Within DFT (PBEsol), AgAlAs2P2 [C2] is found to have a transverse acoustic velocity vT in polycrystalline form of 2.432 km s⁻¹ and a Debye temperature derived from elastic moduli of 295.9 K.
trigonal Al2AsSb [P3m1, #156] was studied in DFT (LDA), where its transverse acoustic velocity vT in polycrystalline form equals 2.935 km s⁻¹ and its Debye temperature derived from elastic moduli equals 331.1 K.
Sr2ZrTiO6 [P4/mbm] was studied in rigid-ion Morse (force field), where its transverse acoustic velocity vT in polycrystalline form equals 4.330 km s⁻¹ and its Debye temperature derived from elastic moduli equals 607.0 K.
tetragonal NiPd [P4mm, #99] was studied in MEAM (force field), where its transverse acoustic velocity vT in polycrystalline form equals 2.499 km s⁻¹ and its Debye temperature derived from elastic moduli equals 355.4 K.
orthorhombic GaAlP2 [Pmn21, #31] was studied in DFT (PBE), where its transverse acoustic velocity vT in polycrystalline form equals 3.940 km s⁻¹ and its Debye temperature derived from elastic moduli equals 472.6 K.
Experiment gives SiC (F-43m) a Debye temperature of 1200 K (3C, quoted as acoustic-phonon Debye temperature, approximate). Experiment gives SiC (phase not stated) a transverse speed of sound of 7.74 km/s (ceramic, SiC-B grade, density 3.23 g/cm3). zinc-blende SiC was studied in EDIP (force field), where its transverse acoustic velocity vT in polycrystalline form equals 6.885 km s⁻¹ and its Debye temperature derived from elastic moduli equals 1040 K.
In the lab, HgTe (zincblende, F-43m) shows a Debye temperature of 143 K (T → 0 limit, from elastic constants, ultrasonic pulse superposition). Within DFT (PBE), rock-salt HgTe [Fm-3m, #225] (initial symmetry R-3m) is found to have a transverse acoustic velocity vT in polycrystalline form of 1.327 km s⁻¹ and a Debye temperature derived from elastic moduli of 143.9 K.
Within DFT (PBEsol), trigonal AlNO4 [P3221, #154] is found to have a transverse acoustic velocity vT in polycrystalline form of 3.517 km s⁻¹ and a Debye temperature derived from elastic moduli of 545.8 K.
trigonal YInAlN3 [P-3m1, #164] (P-3m1 atomic arrangement with 33% mixed pairs) was studied in PET-OMAD-S (machine-learned potential), where its transverse acoustic velocity vT in polycrystalline form equals 3.728 km s⁻¹ and its Debye temperature derived from elastic moduli equals 545.5 K.
Within DFT (r2SCAN), cubic MgCo2O4 [Fd-3m, #227] (relaxed from Fd-3m) is found to have a transverse acoustic velocity vT in polycrystalline form of 4.013 km s⁻¹ and a Debye temperature derived from elastic moduli of 634.1 K.
Within DFT (PBE), orthorhombic VHfSi2 [Pmmm, #47] is found to have a transverse acoustic velocity vT in polycrystalline form of 2.733 km s⁻¹ and a Debye temperature derived from elastic moduli of 367.0 K.
orthorhombic Nb2CuAl [Pmmm, #47] was studied in DFT (PBEsol), where its transverse acoustic velocity vT in polycrystalline form equals 2.778 km s⁻¹ and its Debye temperature derived from elastic moduli equals 373.1 K.
orthorhombic Mg2Cd4SeTe5 [Pmm2, #25] was studied in DFT (PBEsol), where its transverse acoustic velocity vT in polycrystalline form equals 1.612 km s⁻¹ and its Debye temperature derived from elastic moduli equals 168.5 K.
rhombohedral MgGa2O4 [R3m, #160] was studied in DFT (r2SCAN), where its transverse acoustic velocity vT in polycrystalline form equals 4.116 km s⁻¹ and its Debye temperature derived from elastic moduli equals 629.8 K.
trigonal ZrWAlC [P-3m1, #164] (P3m1 atomic arrangement with 17% mixed pairs) was studied in SevenNet-l3i5 (machine-learned potential), where its transverse acoustic velocity vT in polycrystalline form equals 2.524 km s⁻¹ and its Debye temperature derived from elastic moduli equals 336.2 K.
Experiment gives Y2O3 (Ia-3) a transverse speed of sound of 3.712 km/s (polycrystal, 99.7% dense, ultrasonic). Experiment gives Y2O3 (cubic, Ia-3) a Debye temperature of 465 K (single crystal). A-type Y2O3 was studied in r2SCAN+D3(BJ), where its transverse acoustic velocity vT in polycrystalline form equals 3.130 km s⁻¹ and its Debye temperature derived from elastic moduli equals 440.5 K.
Within DFT (LDA), SiSn [R-3m] is found to have a transverse acoustic velocity vT in polycrystalline form of 2.481 km s⁻¹ and a Debye temperature derived from elastic moduli of 279.1 K.
tetragonal Ga3PAs2 [I-4m2, #119] was studied in DFT (LDA), where its transverse acoustic velocity vT in polycrystalline form equals 3.119 km s⁻¹ and its Debye temperature derived from elastic moduli equals 371.2 K.
tetragonal Sr2MnFeO6 [P4/mmm, #123] was studied in DFT (PBEsol), where its transverse acoustic velocity vT in polycrystalline form equals 4.289 km s⁻¹ and its Debye temperature derived from elastic moduli equals 637.9 K.
Within DFT (PBEsol), NbMo3 [Cmmm] is found to have a transverse acoustic velocity vT in polycrystalline form of 3.312 km s⁻¹ and a Debye temperature derived from elastic moduli of 439.5 K.
Within DFT (PBEsol), orthorhombic KC [Immm, #71] is found to have a transverse acoustic velocity vT in polycrystalline form of 2.124 km s⁻¹ and a Debye temperature derived from elastic moduli of 242.4 K.
TaW2Mo2C5 [P-6m2] was studied in PET-OMat-S (machine-learned potential), where its transverse acoustic velocity vT in polycrystalline form equals 4.233 km s⁻¹ and its Debye temperature derived from elastic moduli equals 633.8 K.
Measurements on Si (Fd-3m) find a transverse speed of sound of 5.84 km/s (approximate). Measurements on Si (diamond, Fd-3m) find a Debye temperature of 650 K. hexagonal diamond Si was studied in MACE-MPA-0 (machine-learned potential), where its transverse acoustic velocity vT in polycrystalline form equals 4.840 km s⁻¹ and its Debye temperature derived from elastic moduli equals 583.5 K.
Hf2GeSiO8 [Cmmm] was studied in DFT (PBE), where its transverse acoustic velocity vT in polycrystalline form equals 3.997 km s⁻¹ and its Debye temperature derived from elastic moduli equals 599.3 K.